First-principles data

InAgPtPd (I4/mmm) by PBEsol => formation energy per atom -0.30 eV/atom
calcium indate (Cmcm), +1.5% (100) biaxial strain, out-of-plane dimension fixed by r²SCAN => lowest q = 0 optical phonon frequency ν_opt (minus sign if imaginary) 52.27 cm-1
SnVZr (P4/nmm) by r²SCAN => formation energy per atom -0.35 eV/atom
Rh₂LaCa (P4/mmm) by PET-OMat-S (machine-learned potential) => lowest q = 0 optical phonon frequency ν_opt (minus sign if imaginary) 75.65 cm-1
chalcopyrite silver aluminium sulfide (I4̄2d), ε_[001] = +1%, uniaxial by r²SCAN => lowest q = 0 optical phonon frequency ν_opt (minus sign if imaginary) 37.76 cm-1, direction-averaged optical dielectric constant 5.261, zero-frequency electronic refractive index (directional average) 2.294, optical birefringence (extraordinary minus ordinary) -0.067 [experimental value: unstrained AgAlS2 (chalcopyrite, I-42d): refractive index 2.3]
TiLiNO (P6̄m2) by HSE06 => calculated energy band gap 1.73 eV
TiCu2Pd (P4/mmm) by optB86b-vdW => calculated energy band gap 0.00 eV
GaAlLa₂O₆ (R3̄) by r²SCAN (remark: doubtful) => hole effective mass (harmonic mean over directions) 1.638 m₀
ordered AlP₀.₂₅As₀.₇₅ (Amm2) by PBEsol => B_0 76 GPa
CuBiO₄ (Cmmm), +1% (001) biaxial strain, out-of-plane dimension fixed by PBEsol+DMFT => highest long-lived on-site d-electron moment in the paramagnetic (PM) phase 0.335 μB, largest equal-time local magnetic moment of any d shell 0.988 μB, mass enhancement m*/m 1.529
AlInBeSe₃S (P1) by r²SCAN => formation energy per atom -0.93 eV/atom
Ga5AlP4Sb2 (Pmm2), +1.5% biaxial strain in the (001) plane by MACE-MPA-0 (machine-learned potential) => E(ε) − E(0) 3.089 meV/atom, avg. in-plane stress (+ = tension) 1.391 GPa
ScPtAg (I4mm) by HSE06 => electronic density of states near the Fermi level (within about 0.2 eV) 0.433 states/eV per atom, average Fermi velocity 5.550 10⁵ m/s
RhVNb₂ (P4/mmm), +4.5% (001) biaxial strain, out-of-plane dimension fixed by HSE06 => lowest q = 0 optical phonon frequency ν_opt (minus sign if imaginary) 38.56 cm-1
AgB (P3̄m1) by LAK (remark: doubtful: it includes the strain energy of another functional's geometry) => formation energy per atom 0.48 eV/atom
spinel nickel germanate, 8 GPa by PET-OMat-S (machine-learned potential) => lowest q = 0 optical phonon frequency ν_opt (minus sign if imaginary) 157.7 cm-1
La₂NSeF (C2/m) by HSE12 => calculated energy band gap 3.34 eV
RuCrZrTi (P4mm) by PBEsol => electronic density of states near the Fermi level (within about 0.2 eV) 0.984 states/eV per atom, average Fermi velocity 3.427 10⁵ m/s, spin polarization around the Fermi energy -44.32 %, Hill shear modulus 73.47 GPa, E_Hill 192.1 GPa, C11 291.0 GPa
Ga₄MgAs₄Se (R3m), keeping the MgAl₄As₄Se lattice by GW (G0W0 from r2SCAN) => calculated direct gap E_g,dir 1.366 eV
delafossite AgAlO2 (R-3m), at 6 GPa by HSE12 => volume 10.6 Å^3/atom [experimental value: AgAlO2 (P63/mmc) at ambient pressure: volume 11.09 Å³/atom (diffraction)]
AlGa₂InSb₄ (Amm2), -2% (100) biaxial strain by r²SCAN => volume 29.7 Å^3/atom
Pb₂Tl₂KCs (P4mm) by HISS => lowest q = 0 optical phonon frequency ν_opt (minus sign if imaginary) 28.84 cm-1
Pd₃Nb₂ (Immm), ε_[010] = -3%, uniaxial by r²SCAN => electronic density of states near the Fermi level (within about 0.2 eV) 0.688 states/eV per atom, E(ε) − E(0) 7.110 meV/atom, uniaxial stress (+ tensile, − compressive) -4.849 GPa
SnGeSi₂O₈ (Immm) by PET-OMat-S (machine-learned potential) => volume 9.6 Å^3/atom
Ti₂BTe (R3̄m) by PBEsol+DMFT => calculated energy band gap 0.00 eV
SrCaPtAu (F-43m) by SG4 (remark: without LO-TO splitting) => top zone-centre optical mode 183 cm-1
NiTiSi (P4/nmm), keeping the ZrNiSi lattice by PBEsol => ρλ figure of merit for c-axis transport 33.57 10⁻¹⁶ Ω m²
SnCoCa (P4/nmm) by HSE06 => B_0 51 GPa
In₃Pd₂Ni (P3̄m1) by HSE06 => calculated energy band gap 0.00 eV
MnCaF₆ (R3̄), +1.5% (0001) biaxial strain, out-of-plane dimension fixed by PBEsol => total magnetic moment per atom 0.38 μB per atom
TiSTe (P6̄m2) by r2SCAN+rVV10 => volume 23.2 Å^3/atom
SnAl₂Ru₃ (P3̄m1), keeping the Fe₃Al₂Sn lattice by LDA => electronic density of states near the Fermi level (within about 0.2 eV) 0.522 states/eV per atom